compound	space group	case	method	result	lab value
LaSc3O6	Imm2	+1% biaxial strain in the (010) plane, other dimensions held	r2SCAN meta-GGA	calculated direct gap E_g,dir 4.076 eV	-
Ba2SrIn3Si3H3	R3	-	HSE06 hybrid DFT	calculated direct gap E_g,dir 1.532 eV; median optical transition energy 3.357 eV	-
Ag4Cd2SnGeS8	Pm	at 4.5 GPa	HSE06 hybrid DFT	calculated direct gap E_g,dir 1.742 eV	-
C14H14N4O6	P-1, #2	uniaxially strained by +3% along [100]	HISS	calculated direct gap E_g,dir 4.347 eV	-
barium chromium oxide (BaCr2O4)	I4_1/amd, #141	at the lattice parameters of BaMo2O4	GGA-PBEsol	calculated direct gap E_g,dir 0.880 eV	-
InBr2I	P6_3/mmc, #194	-	DFT-LDA	calculated direct gap E_g,dir 1.462 eV	-
Bi2Se3	P31c	+2% biaxial strain in the (10-10) plane	r2SCAN+rVV10	calculated direct gap E_g,dir 1.093 eV	unstrained Bi2Se3 (trigonal layered, R-3m): band gap = 0.2 eV (optical measurement)
indium gallium aluminum nitride (InGa3Al2N6)	R3, #146	-2% (11-20) biaxial strain	HSE06@PBE	calculated direct gap E_g,dir 3.341 eV	-
ordered SnTe0.25S1.75	P3m1, #156	-1.5% (0001) biaxial strain	HSE06+D3(BJ)	calculated direct gap E_g,dir 1.454 eV; hole conductivity effective mass (directional harmonic mean) 0.489 m₀	-
N	P6_3/mmc, #194	-	PBEsol+D3	calculated direct gap E_g,dir 7.073 eV	N2 (Pa-3): optical gap = 8.5 eV (film, 6 K, VUV absorption)
ordered BiSbS0.5Te2.5	-	two-dimensional crystal	HSE06 hybrid DFT	calculated direct gap E_g,dir 1.382 eV	-
ordered Cd0.4Hg0.2Zn0.4Te	I-4m2, #119	-	DFT-LDA	calculated direct gap E_g,dir 0.324 eV	-
barium hafnium oxide (Ba4Hf3O10)	I4/mmm, #139	uniaxially strained by -3% along [001]	HSE06 hybrid DFT	calculated direct gap E_g,dir 5.139 eV; uniaxial stress (+ tensile, − compressive) -7.770 GPa	-
ordered Rb0.5K0.5PbP	P3m1, #156	at the lattice parameters of RbKPb2As2	M06-SX	calculated direct gap E_g,dir 1.086 eV	-
C9H3Br2NO2S	C2/c, #15	-	HSE06+D3(BJ)	calculated direct gap E_g,dir 3.729 eV	-
beryllium cadmium selenide (BeCd6Se7)	R3, #146	-	r2SCAN meta-GGA	calculated direct gap E_g,dir 1.329 eV	-